| crystal | symmetry | theory | mean atomic volume [Å^3/atom] | measured |
|---|---|---|---|---|
| PbCsBr3 | I4/mcm | SevenNet-0+D3(BJ) (machine-learned potential) | 40.1 | PbCsBr3 (Pnma): volume 39.66 Å³/atom (293 K, diffraction) |
| cotunnite-type PbBr2 | - | PET-OMAD-S (machine-learned potential) | 30.0 | volume 30.34 Å³/atom (diffraction) |
| Ni7Fe | Fm-3m | BEEF-vdW | 11.1 | - |
| Al3In2As5 | R3m | PBEsol | 24.9 | - |